AgIn₃P₂Te₂ (space group P4̄m2) was studied in HSE06 (remark: doubtful: differences from other cells or methods may come from unequal k-meshes, smearings or other settings), where its calculated widest gap near the Fermi level equals 0.765 eV.

Within r2SCAN+rVV10, an atomically thin sheet of LiSnBr₃ (space group Cmc2₁) (2 layers thick) is found to have a calculated band gap of 3.11 eV.

A Bi_Te center (site 3 of 5) in Ge₇S₂Te₅ (space group Cm) (substituted fraction x = 1/15) was studied in r2SCAN+rVV10, where its substitution energy equals 1.09 eV.

NpSi₂ (space group C2/c) was studied in rVV10, where its density of states within about 0.4 eV of the Fermi level equals 1.459 states/eV per atom and its largest spin moment on one atom equals 3.303 μB.

Within r2SCAN+rVV10, MnAuO₃ (space group P2₁/m) (remark: not the ground state) is found to have a calculated band gap of 0.47 eV.

ZrPd₄Al₃ (space group R3̄m) was studied in EAM (force field) (remark: doubtful: it relaxed to a cell whose proportions differ from the given one's by over 8%; without LO-TO splitting), where its highest zone-center phonon equals 228 cm⁻¹.

Hf₅TiTe₆ (space group P6̄2m) was studied in r2SCAN+rVV10+SOC, where its energy of mixing from TiTe and HfTe in the P-6m2 structure equals 4.897 meV/atom.

Be₂SnSiSbAs₃ (space group P1) was studied in PET-MAD-S 1.6 (machine-learned potential), where its shear modulus (Hill average) equals 44.68 GPa, its Young's modulus (Hill average) equals 109.3 GPa, its highest zone-centre vibration of the computed cell equals 537.8 cm⁻¹, its energy of mixing from Be2SnSiAs4 and Be2SnSiSb4 in the I-4 structure equals 21.15 meV/atom, its Poisson's ratio (Hill average) equals 0.223 and its longitudinal speed of sound in a polycrystal equals 5.087 km/s.

Zr₅TiIr₂ (space group P4̄m2) was studied in PBEsol, where its volume equals 18.5 Å³ per atom.

A Sb_Te center (site 2 of 4) in TiMo₂Se₂Te₄ (space group P3m1) (substituted fraction x = 1/16) was studied in rVV10 (remark: doubtful), where its net spin moment of the cell equals 0.148 μB and its largest spin moment on one atom equals 0.114 μB.

Within HSE06, a Te_As center in InAsS (space group P2₁/m) (substituted fraction x = 1/8) (remark: doubtful: it includes the strain energy of another functional's geometry) is found to have a substitution energy of 0.45 eV.

Within PBEsol, MgTiAu₄ (space group P4/mmm) is found to have a formation energy of -0.46 eV per atom.

Within MS0, a (100) thin film of Sc₃SiN (approximately 9 Å thick, indexed in the unit cell of the ordered structure) is found to have a work function of 2.44 eV.

Within r²SCAN, a neutral As vacancy (site 2 of 2) in Sr3Ga2As4 (space group C2/c) (36-atom cell) is found to have a net spin moment of the cell of 1 μB and a largest spin moment on one atom of 0.124 μB.

PrAsO₄ (space group I4₁/a) was studied in PBEsol+U, where its largest spin moment on one atom equals 1.911 μB.

NdFe₂Si₂(101) (space group I4/mmm) (3.7-Å-thick slab) was studied in PET-OMat-S (machine-learned potential), where its surface energy equals 1.88 J/m².

Within WC, CaCuAl(100) (space group Pnma) (10.5-Å-thick slab) is found to have a work function of 3.50 eV.

A Bi_Nb center in Nb₄O₅ (space group P4₂/nmc) (substituted fraction x = 1/16) was studied in HSE06 (remark: doubtful: it includes the strain energy of another functional's geometry), where its substitution energy equals 5.27 eV.

Within r2SCAN+SOC, LaAgCu (space group C2/m) is found to have a density of states within about 0.2 eV of the Fermi level of 0.638 states/eV per atom.

Within LDA, an Au_W center in WAlO₄ (space group C2/m) (substituted fraction x = 1/6) is found to have a net spin moment of the cell of 1 μB and a largest spin moment on one atom of 0.479 μB.

A v_S (q = 0) center in Pb₂Sn₂SSe₃ (space group R3̄m) (32-atom supercell, referenced to the pure elements) was studied in AM05 (remark: doubtful: it includes the strain energy of another functional's geometry), where its formation energy equals 2.18 eV.

Within LDA, a Br_Cl center in Rb₂AgCrCl₆ (space group R3̄) (substituted fraction x = 1/18) is found to have a net spin moment of the cell of 9 μB and a largest spin moment on one atom of 2.841 μB.

ZrTi₃Mo₄Ge₄ (space group Pm) was studied in PET-OMat-S (machine-learned potential), where its formation energy equals -0.49 eV per atom.

A (100) thin film of Pt₈Al (roughly 8 Å in thickness, a {110} face of the cubic parent, outermost platinum substituted with nickel) was studied in v2-sregTM, where its density of states within about 0.2 eV of the Fermi level equals 0.866 states/eV per atom, its spin polarisation near the Fermi level equals -34.30 % and its largest spin moment on one atom equals 0.981 μB.

Within PBEsol, a Bi_Ti center in HfTi₄N₄ (space group I4/m) (substituted fraction x = 1/16) is found to have a substitution energy of 8.00 eV.

Within SCAN+rVV10, Cu₂CdSiS₄(100) (space group I4̄2m) (13.5-Å-thick slab) is found to have a calculated band gap of 1.05 eV. Experiment gives bulk Cu2CdSiS4 (Pmn21) a band gap of 2.52 eV (powder, UV/Vis/NIR diffuse reflectance).

CSi₂Ge (space group Pmn2₁) was studied in HSE06, where its calculated band gap equals 0.00 eV.

ZnTe (space group R-3m) was studied in HSE06+D3 (remark: doubtful), where its electron effective mass equals 0.18 electron masses. In the lab, ZnTe (F-43m) shows an electron mass of 0.13 m_e.

Within HSE06, Hf4Cu11Ni (space group Cm) is found to have a density of states within about 0.4 eV of the Fermi level of 0.378 states/eV per atom.

The (100) surface of SrTiN2 (space group P4/nmm) (17.3 Å film) was studied in vdW-DF3-opt2, where its electron affinity equals 2.60 eV.

Within r2SCAN+SOC, YCuSTe(010) (space group P2₁/c) (7.4-Å-thick slab) (remark: doubtful: it includes the strain energy of another functional's geometry) is found to have a surface energy of 0.81 J/m².

Sc₁₀Sn₃Sb₃ (space group P6̄2m) was studied in LDA, where its density of states within about 0.4 eV of the Fermi level equals 0.867 states/eV per atom.